DFT results

| Crystal | Space group | System | Theory | Remark | Computed VBM–CBM gap [eV] | measured |
|---|---|---|---|---|---|---|
| Mg$_{4}$Cd$_{2}$TeSe$_{5}$ | P1 | +2% uniaxial strain along [001], other dimensions held | HSE | - | 2.55 | - |
| In$_{3}$BN$_{3}$P | P3m1 | - | B3PW91 | - | 0.36 | - |
| cubic titanium trialuminide | - | - | DFT-LDA | - | 0.00 | TiAl3 (phase not stated): band gap 0 eV (metallic, no gap) |
| B2PSb | R3m | +1.5% uniaxial strain along [0001] | DFT-LDA | - | 0.25 | - |
| Ca$_{2}$SnTe$_{3}$ | Immm | +2% uniaxial strain along [010], other dimensions held | GLLB-SC | - | 1.93 | - |
| In$_{2}$Al$_{2}$N$_{3}$P | Cm | +1.5% uniaxial strain along [001] | GGA-PBEsol | - | 0.00 | - |
| Li$_{3}$AgBr$_{4}$ | I$\bar{4}$2m | - | PBEsol+D3(BJ) | - | 3.12 | - |
| Cd3ZnS4 | I-42m | - | r²SCAN | - | 1.73 | - |
| Ru$_{2}$Ga$_{3}$ | I4/mmm | +1.5% uniaxial strain along [100] | HISS | - | 0.00 | - |
| MoTeS$_{4}$ | P2/m | +2% biaxial strain in the (100) plane | r²SCAN | - | 0.00 | - |
| ordered Mg$_{0.4}$Cd$_{0.6}$S$_{0.6}$Te$_{0.4}$ | R3m | - | DFT-LDA | - | 0.00 | - |
| Hf$_{4}$InC$_{2}$As | P$\bar{6}$m2 | - | r²SCAN | - | 0.00 | - |
| anatase titanium dioxide | I4$_{1}$/amd | -0.8% uniaxial strain along [001] | HSE | - | 3.67 | unstrained TiO2 (I41/amd): optical gap 3.2 eV (the edge, not the first allowed direct transition, at room temperature, by optical absorption) |
| Ba$_{3}$Ga$_{2}$WO$_{9}$ | P$\bar{3}$m1 | on the lattice of Ba3In2WO9 | HISS+SOC | - | 4.60 | - |
| VAl$_{5}$ | P6$_{3}$22 | - | HSE | - | 0.00 | - |
| HfAg$_{5}$ | P4/mmm | -1% biaxial strain in the (001) plane | r²SCAN | - | 0.00 | - |
| TaW2 | Cmmm | - | HSE | - | 0.00 | - |
| B7N5P2 | I-4m2 | at 10 GPa | CAM-B3LYP | doubtful: the k-mesh, or the interpolation on it, may be too coarse | 6.87 | - |
| CaSnSe2 | P4/mmm | - | HSE | - | 0.00 | - |
| NaIr2 | Fd-3m | - | optB88-vdW | - | 0.00 | - |
| barium cyanamide | R$\bar{3}$m | - | GLLB-SC | - | 6.18 | - |
| Rh$_{2}$Cu$_{3}$ | I4/mmm | at 16 GPa | rev-vdW-DF2+SOC | - | 0.00 | - |
| Cs$_{2}$NaLuBr$_{6}$ | Fm$\bar{3}$m | on the lattice of Cs2NaLuCl6 | RS-DDH | - | 6.69 | - |
| Sc$_{4}$InGaN$_{6}$ | P2/m | - | r²SCAN | - | 1.30 | - |
| vacancy-ordered double perovskite Cs2TeBr6 | Fm-3m | - | r2SCAN+rVV10 | - | 2.23 | optical gap 1.9 eV (powder, absorption edge) |
| CrWPt$_{8}$Pd$_{2}$ | Fmmm | - | BLYP | - | 0.00 | - |
| AuGaTe$_{2}$ | P1 | +1% biaxial strain in the (001) plane, other dimensions held | TASK | - | 0.93 | - |
| BaSrBi10 | C2/m | +2.25% shear strain between [010] and [100] | HSE | - | 0.00 | - |
| MgGa$_{2}$SiN$_{4}$ | I$\bar{4}$2m | - | HISS | - | 5.13 | - |
| ordered In$_{0.25}$Al$_{0.75}$As$_{0.25}$Sb$_{0.75}$ | Cm | - | QSGW | - | 1.38 | - |
| silicon carbide | Cmmm | at 4 GPa | r²SCAN | - | 0.00 | SiC (hexagonal, P63mc) at ambient pressure: band gap 3.26 eV |
| MgLaNi$_{2}$Sb$_{2}$ | P$\bar{3}$m1 | on the lattice of MgLaNi2As2 | TM | - | 0.00 | - |